Cs<sub>2</sub>Li<sub>2</sub>SiO<sub>4</sub> (space group P-1), biaxially strained by -1.2% in the (100) plane | DFT (PBE) | length of lattice vector a: 5.636 angstrom | unit-cell parameter b: 5.733 angstrom | c-axis length: 9.404 angstrom | ρ: 4.190 g/cm³ | mean nearest-neighbour (NN) spacing: 2.017 angstrom | shortest O–X distance (X in the first shell): 1.638 angstrom; vs measured: Cs2Li2SiO4 (P-1): a = 5.581 Å (powder, Guinier-Simon X-ray diffraction, on the paper's own axes)
trigonal LiNbO<sub>3</sub>, under uniaxial strain of +2.4% in the [11-20] direction, other dimensions fixed | DFT (PBE) | computed minimum direct energy gap: 3.480 eV; vs measured: unstrained LiNbO3 (R3c): smallest direct gap = 4.12 eV (optical absorption)
HfWN2 (space group P3m1) | DFT (PBEsol) (remark: doubtful: it includes the strain energy of another functional's geometry) | formation enthalpy: -0.70 eV per atom
ordered Ga<sub>0.5</sub>In<sub>0.5</sub>N (space group R-3m) | DFT (PBEsol) | B<sub>0</sub>: 200 GPa